Simulation summary

Calculations on ScWN3 in Pmc21 with DFT (r2SCAN) yield a volume per atom of 11.9 Å3/atom.
With DFT (r2SCAN), we obtain for triclinic FrCsBr2Cl2 in P-1, #2 a volume per atom of 43.0 Å3/atom.
With MACE-MPA-0 (machine-learned potential), we obtain for tetragonal intermetallic Y3PtZn2 in P4/mmm, #123 a volume per atom of 22.3 Å3/atom.
With rSCAN, we obtain for cubic intermetallic Ga3Al in Pm-3m, #221 a volume per atom of 17.2 Å3/atom.
Calculations on tetragonal barium lutetium oxide Ba2Lu2O5 in P4/mmm, #123 (at 12 GPa) with vdW-DF-cx yield a volume per atom of 15.4 Å3/atom.
Calculations on SbN9 in R-3 (at 2 GPa) with r2SCAN+D3(BJ) yield a volume per atom of 13.1 Å3/atom.
Calculations on hexagonal zirconium platinum germanide ZrPtGe in P63mc, #186 with DFT (r2SCAN) yield a volume per atom of 18.0 Å3/atom. In the lab, ZrPtGe (Pnma) shows a volume of 16.91 Å³/atom (295 K, diffraction).
With DFT (r2SCAN), we obtain for tetragonal La2Hf2O5Se2 in I4/mmm, #139 a volume per atom of 18.6 Å3/atom.
With hybrid DFT (HSE06), we obtain for Fe4Ir in I4/m a volume per atom of 13.0 Å3/atom.
With hybrid DFT (HSE06), we obtain for TiGeTe in P4/nmm a volume per atom of 19.0 Å3/atom.
Calculations on HfPtAg in I4mm with DFT (LDA) yield a volume per atom of 16.9 Å3/atom.
Calculations on orthorhombic intermetallic TaMo5 in Cmmm, #65 with DFT (PBEsol) yield a volume per atom of 15.7 Å3/atom.
With DFT (LDA), we obtain for orthorhombic barium palladium oxide Ba2PdO4 in Cmmm, #65 a volume per atom of 18.4 Å3/atom.
Calculations on tetragonal InGa2P2As in I-4m2, #119 (+3.6% biaxial strain in the (001) plane) with DFT (r2SCAN) yield a volume per atom of 23.7 Å3/atom.
Calculations on cubic caesium sulfide in Fm-3m, #225 with PET-OMat-S+D3(BJ) (machine-learned potential) yield a volume per atom of 44.4 Å3/atom. In experiments on Cs2S (Pnma), the volume is 39.93 Å³/atom (diffraction).
With DFT (PBEsol), we obtain for Ag2CuSbTe4 in I-42m (+2% uniaxial strain along [100]) a volume per atom of 30.4 Å3/atom.
Calculations on orthorhombic K2SnBrI3 in Immm, #71 with DFT (LDA) yield a volume per atom of 41.9 Å3/atom.
With optB88-vdW, we obtain for tetragonal CdSiN2 in I-42d, #122 (+1.2% biaxial strain in the (001) plane) a volume per atom of 12.2 Å3/atom.
Calculations on CdMgSn in P4/nmm with rVV10 yield a volume per atom of 25.1 Å3/atom.
With hybrid DFT (HSE06), we obtain for trigonal NbWGeC3 in P3m1, #156 a volume per atom of 12.8 Å3/atom.
With DFT (LDA), we obtain for HfTiAu2 in P4mm a volume per atom of 17.1 Å3/atom.
With vdW-DF3-opt1, we obtain for tetragonal intermetallic Ti2NbRh3 in P4/mmm, #123 a volume per atom of 14.8 Å3/atom.
With PET-OMat-S (machine-learned potential), we obtain for rhombohedral In4BAs5 in R3m, #160 a volume per atom of 26.5 Å3/atom.
With optB88-vdW, we obtain for SOCl2 in P21/m (remark: doubtful: it relaxed to a cell whose proportions differ from the given one's by over 8%) a volume per atom of 20.8 Å3/atom.
Calculations on orthorhombic nickel germanide in Pnma, #62 with HSEsol yield a volume per atom of 12.8 Å3/atom. Experimentally, it has a volume of 13.40 Å³/atom (diffraction).
Calculations on trigonal VWCN in P3m1, #156 (+1.6% uniaxial strain along [11-20]) with DFT (PBEsol) yield a volume per atom of 9.5 Å3/atom.
Calculations on monoclinic titanium dioxide in C2/m, #12 with DFT (PBEsol) yield a volume per atom of 11.6 Å3/atom. In experiments on TiO2 (P42/mnm), the volume is 10.41 Å³/atom (diffraction).
With DFT (PBEsol), we obtain for trigonal intermetallic Ru3Rh2Pt in P3m1, #156 a volume per atom of 13.7 Å3/atom.
Calculations on cubic gallium selenide in Fm-3m, #225 with hybrid DFT (HSE06) yield a volume per atom of 20.4 Å3/atom. In experiments on GaSe (P63/mmc), the volume is 24.13 Å³/atom (diffraction).
With hybrid DFT (HSE06), we obtain for trigonal MgZrTeO6 in P312, #149 (+2% biaxial strain in the (11-20) plane) a volume per atom of 12.4 Å3/atom.
Calculations on trigonal intermetallic Sc3Zn2Al in P-3m1, #164 with DFT (r2SCAN) yield a volume per atom of 18.8 Å3/atom.
With DFT (LDA), we obtain for monoclinic intermetallic IrAgCu2 in P2/m, #10 a volume per atom of 13.1 Å3/atom.